Simulation summary

With r2SCAN, we obtain for Ti2HgN (space group Cmcm) a volume per atom of 14 Å³/atom.
With r2SCAN, we obtain for tetragonal scheelite BiVO4 a volume per atom of 13 Å³/atom. In the lab, BiVO4 (Pbcn) shows a volume of 13.51 Å³/atom (diffraction).
With r2SCAN, we obtain for Sc2CoSi2 (space group C2/m, monoclinic) a volume per atom of 16 Å³/atom.
With r2SCAN+U, we obtain for TiVO4(OH) (space group P2_1/c, monoclinic) a volume per atom of 12 Å³/atom.
With r2SCAN+U, we obtain for LaBiMg17O20 (space group P2_1/m, monoclinic) a volume per atom of 10 Å³/atom.
With r2SCAN, we obtain for Cu2Hg2Be3SiTe8 (space group C2) a volume per atom of 27 Å³/atom.
Calculations on Nb2Si (space group Fddd, orthorhombic) with r2SCAN yield a volume per atom of 16 Å³/atom.
Calculations on Co3Ge4 (space group C2/m) with r2SCAN yield a volume per atom of 14 Å³/atom.
With HSE06, we obtain for YInTiO5 (space group Pnma, orthorhombic) a volume per atom of 13 Å³/atom.
Calculations on NbSb3(N3)12 (space group P1) (no spin) with r2SCAN+rVV10 yield a volume per atom of 13 Å³/atom.
With r2SCAN, we obtain for Pt8GaAlGe6 (space group Pm) a volume per atom of 16 Å³/atom.
With r2SCAN, we obtain for K4SnSe4 (space group Pnma, orthorhombic) a volume per atom of 35 Å³/atom.
Calculations on Ag7ZnGa7MoTe4S12 (space group P1, triclinic) with r2SCAN yield a volume per atom of 23 Å³/atom.
With r2SCAN, we obtain for HfTaV2Re2 (space group Imm2) a volume per atom of 16 Å³/atom.
Calculations on K2CoSi3O9 (space group P6_3/m, hexagonal) with r2SCAN+U yield a volume per atom of 12 Å³/atom.
With HSEsol, we obtain for Mg31SiTe24S8 (space group Cmm2) a volume per atom of 30 Å³/atom.